{"formula": "La2PtAu", "sg": "P4/mmm", "xc": "r2SCAN", "atomic volume [Å³/atom]": 26}
{"formula": "BaIn2O4", "sg": "No. 227", "case": "at p = 1.5 GPa", "observed": "BaIn2O4 (P21/c) at ambient pressure: volume 14.68 Å³/atom (diffraction)", "xc": "r2SCAN", "atomic volume [Å³/atom]": 16}
{"formula": "WAl", "sg": "P4/nmm", "xc": "TPSS", "atomic volume [Å³/atom]": 15}
{"formula": "NaLi3Be2Te3S", "sg": "No. 8", "xc": "HSE06", "atomic volume [Å³/atom]": 21}